| Compound | Space group | Case | Functional | Remark | Result | lab value |
|---|---|---|---|---|---|---|
| trigonal Al4Te2SeS | P3m1 | - | PBE+D3(BJ) | - | elastic modulus C13 10.65 GPa; elastic modulus C33 35.87 GPa; elastic modulus C44 9.41 GPa; ν (Hill average) 0.248 | - |
| WC-type WN | - | - | GGA-PBE | - | elastic modulus C13 252.2 GPa; elastic modulus C33 699.9 GPa; elastic modulus C44 110.9 GPa | - |
| trigonal Ta2Ag | P-3m1 | - | GGA-PBE | - | elastic modulus C13 91.42 GPa; elastic modulus C33 391.6 GPa; elastic modulus C44 28.14 GPa; ħω_p (directional average) 5.990 eV; ħω_p,ab 4.166 eV; intraband plasma energy for polarisation parallel to the c axis 8.541 eV | - |
| trigonal TiSiC2 | P3m1 | - | GGA-PBEsol | - | elastic modulus C13 115.3 GPa; elastic modulus C33 331.6 GPa; elastic modulus C44 43.02 GPa; ν (Hill average) 0.325; polycrystalline P-wave velocity 9.009 km/s; speed of sound (shear waves, polycrystal) 4.587 km/s | - |
| delta′-NbN | P63/mmc | P63/mmc before relaxation | GGA-PBE | - | elastic modulus C13 160.1 GPa; elastic modulus C33 628.6 GPa; elastic modulus C44 193.8 GPa; ν (Hill average) 0.238; polycrystalline P-wave velocity 8.406 km/s; speed of sound (shear waves, polycrystal) 4.931 km/s | NbN (hexagonal epsilon-NbN, P63/mmc): Poisson's ratio = 0.272 (ceramic, 300 K, ultrasonic interferometry), longitudinal speed of sound = 8.77 km/s (ceramic, 300 K, ultrasonic interferometry), transverse speed of sound = 4.91 km/s (ceramic, 300 K, ultrasonic interferometry) |
| tetragonal CSi7 | I-42m | - | GGA-PBE | - | elastic modulus C13 70.93 GPa; elastic modulus C33 182.6 GPa; elastic modulus C44 91.75 GPa; ν (Hill average) 0.216; theoretical Vickers hardness (Hv, empirical model) 11.45 GPa; polycrystalline P-wave velocity 9.162 km/s | - |
| trigonal CaMg2N2 | P-3m1 | - | GGA-PBE | - | elastic modulus C13 51.67 GPa; elastic modulus C33 168.3 GPa; elastic modulus C44 85.62 GPa; ν (Hill average) 0.209; polycrystalline P-wave velocity 8.291 km/s; speed of sound (shear waves, polycrystal) 5.027 km/s | - |
| tetragonal CsPbIF2 | P4/mmm | - | GGA-PBE | - | elastic modulus C13 7.34 GPa; elastic modulus C33 39.48 GPa; elastic modulus C44 3.35 GPa; ν (Hill average) 0.322 | - |
| trigonal Cd4Zn2S3Se3 | P3m1 | - | GGA-PBEsol | - | elastic modulus C13 42.32 GPa; elastic modulus C33 107.4 GPa; elastic modulus C44 16.53 GPa; ν (Hill average) 0.355; polycrystalline P-wave velocity 4.058 km/s; speed of sound (shear waves, polycrystal) 1.925 km/s | - |
| Sn2CGe | P-4m2 | - | GGA-PBE | - | elastic modulus C13 45.12 GPa; elastic modulus C33 105.1 GPa; elastic modulus C44 49.03 GPa | - |
| tetragonal VNbC2 | P4/mmm | - | GGA-PBE | - | elastic modulus C13 120.9 GPa; elastic modulus C33 644.0 GPa; elastic modulus C44 175.6 GPa; ν (Hill average) 0.219; polycrystalline P-wave velocity 9.148 km/s; speed of sound (shear waves, polycrystal) 5.487 km/s | - |
| B3AlN2P2 | P3m1 | - | GGA-PBEsol | - | elastic modulus C13 57.89 GPa; elastic modulus C33 526.6 GPa; elastic modulus C44 124.2 GPa; ν (Hill average) 0.227; theoretical Vickers hardness (Hv, empirical model) 20.08 GPa; polycrystalline P-wave velocity 10.98 km/s | - |
| tetragonal Cs3Rb2Br2I3 | I4/mmm | - | GGA-PBEsol | - | elastic modulus C13 3.04 GPa; elastic modulus C33 27.06 GPa; elastic modulus C44 2.64 GPa | - |
| tetragonal ordered InAs0.5Sb0.5 | P-4m2 | - | GGA-PBE | doubtful | elastic modulus C13 32.01 GPa; elastic modulus C33 61.15 GPa; elastic modulus C44 26.41 GPa | - |
| MgZnSe2 | P63mc | - | PBEsol+D3(BJ) | - | elastic modulus C13 40.39 GPa; elastic modulus C33 95.04 GPa; elastic modulus C44 13.11 GPa | - |
| trigonal ZnSiN2 | P3m1 | - | GGA-PBE | - | elastic modulus C13 76.81 GPa; elastic modulus C33 367.4 GPa; elastic modulus C44 72.18 GPa | - |
| t-Te | - | - | r²SCAN | - | elastic modulus C13 17.09 GPa; elastic modulus C33 61.47 GPa; elastic modulus C44 24.38 GPa; ν (Hill average) 0.217; polycrystalline P-wave velocity 2.329 km/s; speed of sound (shear waves, polycrystal) 1.400 km/s | C13 = 25 GPa (trigonal, single crystal), C33 = 72.2 GPa (single crystal, 295 K, sound velocity), C44 = 31.4 GPa (trigonal, single crystal), Poisson's ratio = 0.33 (hexagonal), longitudinal speed of sound = 2610 m/s, transverse speed of sound = 1.41 km/s (polycrystal, 98% dense, ultrasonic pulse-echo) |
| tetragonal YInN2 | P4/nmm | - | GGA-PBE | - | elastic modulus C13 109.5 GPa; elastic modulus C33 280.6 GPa; elastic modulus C44 112.4 GPa; ν (Hill average) 0.236; polycrystalline P-wave velocity 6.433 km/s; speed of sound (shear waves, polycrystal) 3.780 km/s | - |
| Ba2LaSbO6 | R-3 | - | GGA-PBE | - | elastic modulus C13 81.87 GPa; elastic modulus C33 163.7 GPa | - |
| trigonal Sn3S5Se | P3m1 | - | PBE+D3(BJ) | - | elastic modulus C13 14.18 GPa; elastic modulus C33 30.30 GPa; elastic modulus C44 11.21 GPa; ν (Hill average) 0.237 | - |
| wurtzite CdS | P63mc | - | GGA-PBEsol | - | elastic modulus C13 46.92 GPa; elastic modulus C33 93.04 GPa; elastic modulus C44 14.76 GPa; ν (Hill average) 0.376; polycrystalline P-wave velocity 4.188 km/s; speed of sound (shear waves, polycrystal) 1.864 km/s | C13 = 45.67 GPa (wurtzite, single crystal, 300 K, adiabatic), C33 = 93.97 GPa (quoted from Bolef et al.), C44 = 14.9 GPa, Poisson's ratio = 0.364 (isotropic average of measured elastic constants), longitudinal speed of sound = 4500 m/s (hexagonal, point group 6mm, single crystal, extensional mode), transverse speed of sound = 1800 m/s (hexagonal, class 6mm, piezoelectrically stiffened shear mode v4D) |
| hcp Co | P63/mmc | - | GGA-PBE | - | elastic modulus C13 116.1 GPa; elastic modulus C33 406.3 GPa; elastic modulus C44 97.87 GPa; largest atomic spin magnetic moment 1.635 μ_B | C13 = 103 GPa (hexagonal, single crystal, 298 K, adiabatic), C33 = 358.1 GPa (hcp, single crystal, 298 K, adiabatic), C44 = 75.5 GPa (single crystal, 300 K), ordered moment = 1.71 μB (powder, for Co) |
| AlB2-type MgB2 | P6/mmm | - | DFT-LDA | - | elastic modulus C13 48.30 GPa; elastic modulus C33 272.2 GPa; elastic modulus C44 82.80 GPa; ν (Hill average) 0.181; polycrystalline P-wave velocity 11.02 km/s; speed of sound (shear waves, polycrystal) 6.880 km/s | Poisson's ratio = 0.183 (ceramic, resonant ultrasound spectroscopy) |
| hexagonal WMoS2Se2 | P-6m2 | - | PBE+D3(BJ) | - | elastic modulus C13 12.05 GPa; elastic modulus C33 68.01 GPa; elastic modulus C44 22.70 GPa | - |
| tetragonal HfTaGe2 | P4/mmm | - | GGA-PBEsol | - | elastic modulus C13 40.45 GPa; elastic modulus C33 360.7 GPa; elastic modulus C44 30.25 GPa; ν (Hill average) 0.313; polycrystalline P-wave velocity 4.478 km/s; speed of sound (shear waves, polycrystal) 2.337 km/s | - |
| trigonal Ga3PAs2 | P3m1 | same cell size and shape as In3PAs2 | GGA-PBEsol | doubtful | elastic modulus C13 -2.65 GPa; elastic modulus C33 67.29 GPa; elastic modulus C44 28.52 GPa | - |
| rhombohedral Li2TaNbO6 | R-3 | - | GGA-PBE | - | elastic modulus C13 96.40 GPa; elastic modulus C33 275.0 GPa; elastic modulus C44 109.9 GPa; ν (Hill average) 0.219; polycrystalline P-wave velocity 6.815 km/s; speed of sound (shear waves, polycrystal) 4.088 km/s | - |
| rhombohedral ZnGeSe2 | R-3m | - | DFT-LDA | - | elastic modulus C13 56.27 GPa; elastic modulus C33 115.7 GPa; elastic modulus C44 38.01 GPa; ν (Hill average) 0.302; polycrystalline P-wave velocity 4.439 km/s; speed of sound (shear waves, polycrystal) 2.366 km/s | - |
| rhombohedral ordered Mg0.75Zn0.25Se | R-3m | - | GGA-PBEsol | - | elastic modulus C13 39.73 GPa; elastic modulus C33 127.8 GPa; elastic modulus C44 40.68 GPa; ν (Hill average) 0.252; polycrystalline P-wave velocity 5.095 km/s; speed of sound (shear waves, polycrystal) 2.934 km/s | - |
| rhombohedral In8TeSSe6 | R3m | - | PBE+D3(BJ) | - | elastic modulus C13 12.10 GPa; elastic modulus C33 31.93 GPa; elastic modulus C44 10.15 GPa; ν (Hill average) 0.260 | - |
| MgHgS2 | P-4m2 | on the lattice of CdHgS2 | GGA-PBEsol | - | elastic modulus C13 38.98 GPa; elastic modulus C33 59.42 GPa; elastic modulus C44 25.88 GPa; ν (Hill average) 0.327; polycrystalline P-wave velocity 3.864 km/s; speed of sound (shear waves, polycrystal) 1.959 km/s | - |
| trigonal InAl2P2As | P3m1 | - | GGA-PBE | - | elastic modulus C13 35.92 GPa; elastic modulus C33 139.2 GPa; elastic modulus C44 32.62 GPa; ν (Hill average) 0.268; theoretical Vickers hardness (Hv, empirical model) 5.695 GPa; polycrystalline P-wave velocity 5.744 km/s | - |